Compound  Space group  Theory  Result  experimental value
BaRu(SO4)2  C2/m  HSEsol  computed smallest valence-to-conduction band separation at the same k-point 3.52 eV; bandgap calculated with spin–orbit coupling (SOC) 3.51 eV; crystallographic density Dx 4.38 g/cm^3; formation energy with respect to competing phases 52 meV per atom  -
ZnMg4O5  C2/c  HSE06 hybrid DFT  computed smallest valence-to-conduction band separation at the same k-point 5.16 eV  -
Sr4LiB3N6  Im-3m  HSE06 hybrid DFT  computed smallest valence-to-conduction band separation at the same k-point 4.16 eV  -
barite-type RbClO4  -  HSE06 hybrid DFT  computed smallest valence-to-conduction band separation at the same k-point 8.02 eV  -
AgCrSe2  R3m  r²SCANh  computed smallest valence-to-conduction band separation at the same k-point 1.93 eV; bandgap calculated with spin–orbit coupling (SOC) 1.17 eV; crystallographic density Dx 6.23 g/cm^3; formation energy with respect to competing phases -20 meV per atom  band gap 0.5 eV (ordered layered phase, single crystal, optical conductivity from reflectivity); AgCrSe2 (R3m): smallest direct gap 0.84 eV (film, 100 nm, optical absorption edge)
CuAl2O4H  P21/c  HSE06 hybrid DFT  computed smallest valence-to-conduction band separation at the same k-point 4.16 eV  -
ScAl3C3  R3m  HSE06 hybrid DFT  computed smallest valence-to-conduction band separation at the same k-point 2.40 eV  -
PbCa2O4  Fd-3m  HSE06 hybrid DFT  computed smallest valence-to-conduction band separation at the same k-point 2.34 eV; bandgap calculated with spin–orbit coupling (SOC) 2.35 eV  PbCa2O4 (Pbam): optical gap 2.94 eV (from a Tauc plot, at an unstated temperature, by diffuse reflectance, on a powder)
RuAsP  P21/c  HSE06 hybrid DFT  computed smallest valence-to-conduction band separation at the same k-point 1.64 eV; bandgap calculated with spin–orbit coupling (SOC) 1.01 eV  RuAsP (phase not stated): optical gap 0.8 eV (298 K, approximate, sintered powder, diffuse reflectance)
Ta2MgO6  P-31m  HSE06 hybrid DFT  computed smallest valence-to-conduction band separation at the same k-point 5.44 eV; bandgap calculated with spin–orbit coupling (SOC) 5.18 eV  Ta2MgO6 (P42/mnm): optical gap 4.28 eV (at an unstated temperature, from the absorption edge in transmission, on a single crystal), band gap 4.28 eV (absorption edge in optical transmission)
Mg8Al16O31  R3m  HSE06 hybrid DFT  computed smallest valence-to-conduction band separation at the same k-point 3.51 eV  -
WMo2Te6  Cmcm  HSE06 hybrid DFT  computed smallest valence-to-conduction band separation at the same k-point 1.33 eV; bandgap calculated with spin–orbit coupling (SOC) 1.09 eV  -
PbTi(PO4)2  C2/c  HSE06 hybrid DFT  computed smallest valence-to-conduction band separation at the same k-point 4.25 eV; bandgap calculated with spin–orbit coupling (SOC) 4.22 eV  -
Ag3F2  C2/m  HSE06 hybrid DFT  computed smallest valence-to-conduction band separation at the same k-point 2.40 eV  -
ZnAu2O4  I41/amd  HSE06+D3  computed smallest valence-to-conduction band separation at the same k-point 3.29 eV; bandgap calculated with spin–orbit coupling (SOC) 2.62 eV; crystallographic density Dx 9.01 g/cm^3; formation energy with respect to competing phases 145 meV per atom  -
Cu3TaPo3Se  Cm  HSE06 hybrid DFT  computed smallest valence-to-conduction band separation at the same k-point 1.41 eV; bandgap calculated with spin–orbit coupling (SOC) 0.56 eV  -